PBEsol predicts that FrAgSnCl2F4 (C2) (+0.8% biaxial strain in the (001) plane) has a mean electron mass of 0.62 electron masses. PBEsol gives LiSc2BiO6 (R3) (R3 order with 12% unlike pairs) a bulk modulus of 95 GPa. HSE06 gives KAlSiO4 (I-4, no. 82) ((001) in-plane biaxial strain of -0.5%) a calculated band gap of 6.43 eV. r2SCAN predicts that A15 V3Au (Pm-3n) has a bulk modulus of 208 GPa. PBEsol gives MnGeN2 (R-3m) (remark: not the ground state) a net moment of 0.00 μB per atom. r2SCAN predicts that β-MoGe2 (I4/mmm) has a bulk modulus of 176 GPa. SCAN gives RuO4 (C2/c, no. 15) (at 1 gigapascals) a mean electron mass of 2.37 electron masses. r2SCAN gives Na2HI (P4/mmm, no. 123) a mean electron mass of 0.43 electron masses. LDA predicts that CaAl2Sb (P4/mmm, no. 123) (using the CaIn2Sb cell parameters) (remark: doubtful) has a mean Fermi velocity of 6.943 10⁵ m/s. SCAN predicts that YPt2Sn2 (I4/mmm, no. 139) has a density of states within about 0.2 eV of the Fermi level of 0.475 states/eV per atom. LDA predicts that SnSiP2 (I-42d) (remark: doubtful: it includes the strain energy of another functional's geometry) has an energy of formation of 0.03 eV per atom. r2SCAN gives Nb5Ga2C3 (R-3m, no. 166) an energy of formation of -0.67 eV per atom. MS-B86bl gives BiO2 (P42/mnm, no. 136) (rutile-type starting structure) a volume of 15.8 Å³ per atom. Experiment gives BiO2 (P21/m) a volume of 23.80 Å³/atom (298 K, diffraction). r2SCAN gives AgSnTlS3 (Cmcm, no. 63) ((001) in-plane biaxial strain of -1.6%) a median energy of the optical transitions of 3.590 eV, an energy relative to the unstrained cell of 2.312 meV/atom and a mean in-plane stress, positive in tension of -0.936 GPa. r2SCAN predicts that ordered Cd0.25Hg0.75S (Amm2, no. 38) has an energy relative to the I-42m order of -0.406 meV/atom. r2SCAN predicts that Mn14CrCo (P4/mmm) (at 12 GPa) has a lattice constant a of 4.864 Å, a lattice constant c of 6.833 Å, a density of 9.039 g/cm³, a mean distance to the nearest neighbour of 2.416 Å, a shortest distance from Cr to its first shell of neighbours of 2.432 Å and a longest distance from Cr to its first shell of neighbours of 2.440 Å. HSE06 predicts that ordered Mg0.4Zn0.6S0.2Se0.8 (R3m, no. 160) has a calculated band gap of 2.71 eV. PBEsol gives ordered LuTa0.5Nb0.5O4 (P-1, no. 2) a hole mass (harmonic mean over directions) of 1.728 m_e. r2SCAN predicts that Na2BiFeO4 (P2/m, no. 10) has a density of 6.116 g/cm³, a mean distance to the nearest neighbour of 2.207 Å, a lattice constant a of 5.730 Å, a lattice constant b of 3.280 Å, a lattice constant c of 5.738 Å and a β of the conventional cell of 109.3 °. r2SCAN predicts that Co3IrGe4 (C2/m, no. 12) has a lattice constant a of 11.76 Å, a lattice constant b of 3.734 Å, a lattice constant c of 5.077 Å, a density of 9.946 g/cm³, a mean distance to the nearest neighbour of 2.399 Å and a β of the conventional cell of 98.79 °. OFR2 gives HfCo3B2 (P6/mmm) a volume of 9.9 Å³ per atom. In experiments on it, the volume is 10.27 Å³/atom (diffraction). TM predicts that Pb2Cd3S4Se (R3m, no. 160) (remark: doubtful: it includes the strain energy of another functional's geometry) has an energy of formation of -0.45 eV per atom. HSE06 predicts that Rb2CaSe2O8 (R-3m, no. 166) ((0001) in-plane biaxial strain of -1.5%) has a lattice constant a of 5.655 Å, a lattice constant c of 22.05 Å, a density of 4.053 g/cm³, a mean distance to the nearest neighbour of 1.866 Å, a shortest distance from Ca to its first shell of neighbours of 2.516 Å and a longest distance from Ca to its first shell of neighbours of 2.516 Å. HSE06 gives hexagonal CrSi2 ((0001) in-plane biaxial strain of +0.75%) a lattice constant a of 4.380 Å, a lattice constant c of 6.253 Å, a density of 5.188 g/cm³, a mean distance to the nearest neighbour of 2.437 Å, a shortest distance from Cr to its first shell of neighbours of 2.439 Å and a longest distance from Cr to its first shell of neighbours of 2.533 Å. Experiment gives unstrained CrSi2 (C40, P6222) a = 4.42, c = 6.35 Å and a density of 4910 kg/m³.